First-principles data

Sc2Ti2BiSb [Cmcm, no. 63] by DFT (PBEsol) → volume 20.8 Å³/atom
Ti3Te [Pm-3n, no. 223], under uniaxial strain of +1% in the [001] direction by MS-PBEl → volume 17.5 Å³/atom
Ag2O [Imma, no. 74] by DFT (r2SCAN) → volume 16.5 Å³/atom; vs lab value: Ag2O (Pn-3m): volume 17.50 Å³/atom (diffraction)
Hf3PdCu2Zn3 [P-62m, no. 189] by DFT (PBEsol) → volume 15.6 Å³/atom
RuPd2Pt6 [Immm, no. 71] by DFT (r2SCAN) → volume 15.0 Å³/atom
VPt3Zn2 [P4/mmm, no. 123], (001) biaxial strain, ε = +0.8% by SevenNet-l3i5 (machine-learned potential) → volume 14.6 Å³/atom
NaPbCoH6 [F-43m, no. 216] by DFT (PBEsol) → volume 10.1 Å³/atom
Sc2InSe [R-3m, no. 166], under uniaxial strain of +1.5% in the [11-20] direction by DFT (r2SCAN) → volume 22.6 Å³/atom